Computed values

Compound; Space group; Case; Method; Remark; Result; measured
(010)-oriented LuSeO3F surface; No. 11; 6.9 Å film; hybrid DFT (HSE06); -; ionization energy 7.56 eV; -
Cu2Sn; No. 129; As_Sn center, 1 in 8; DFT (PBEsol); -; density of states within about 0.4 eV of the Fermi energy 0.312 states/eV per atom; -
ScZn2SbO6; No. 146; neutral V_Sc center, 40-atom cell; SOGGA; -; "net magnetic moment of the simulation cell (spin only) 3.001 Bohr magnetons; largest on-site spin moment 0.235 Bohr magnetons"; -
Eu2H3Br; P-3m1; (11-20) surface, 5.9 Å film; DFT (PBEsol); -; ionization energy 2.02 eV; -
YScGe2; No. 26; -; PET-OMAD-S (machine-learned potential); -; lowest ω_opt(Γ) (< 0 if imaginary) 91.68 1/cm; -
PdAu6Cu; P4/mmm; neutral O interstitial, 32-atom cell, from the pure elements; DFT (r2SCAN); -; E_form 1.07 eV; -
In3GaPSb3; R3m; -; DFT (r2SCAN); -; "cell length a 4.446 angstrom; unit-cell edge length c 43.71 angstrom"; -
(010)-oriented ZrTi2Nb6 surface; No. 12; 6.9 Å film; HSE12s; -; computed bandgap 0.00 eV; -
LaRh3B; Pm-3m; -; DFT (r2SCAN); -; cell length a 4.260 angstrom; a = 4.256 Å (diffraction)
(100)-oriented Y3PSb2 surface; No. 139; 6.3 Å film; r2SCAN+rVV10+SOC; doubtful: it includes the strain energy of another functional's geometry; surface energy γ 1.40 J/m2; -
HfZrS2Se2; No. 12; two-dimensional crystal, 1 layer; PET-OMAD-S+D3(BJ) (machine-learned potential); -; energy of cleavage 0.69 J/m2; -
(110)-oriented YScRhPt surface; No. 99; 7.0 Å film; r2SCAN+SOC; -; surface energy γ 1.34 J/m2; -
Ba2SrMg; P4mm; (110) surface, 6.0 Å film; DFT (r2SCAN); -; density of states within about 0.2 eV of the Fermi energy 1.282 states/eV per atom; -
MnRuNiGa; F-43m; (110) surface, 8.3 Å film; DFT (r2SCAN); -; "density of states within about 0.2 eV of the Fermi energy 0.628 states/eV per atom; degree of spin polarisation around E_F 26.10 %; largest on-site spin moment 3.958 Bohr magnetons"; -
Ti2N2O; No. 36; -; DFT (r2SCAN); -; computed direct gap E_g,dir 2.505 eV; -
SrPdSb; P63/mmc; -; WC; -; density of states within about 0.4 eV of the Fermi energy 0.688 states/eV per atom; -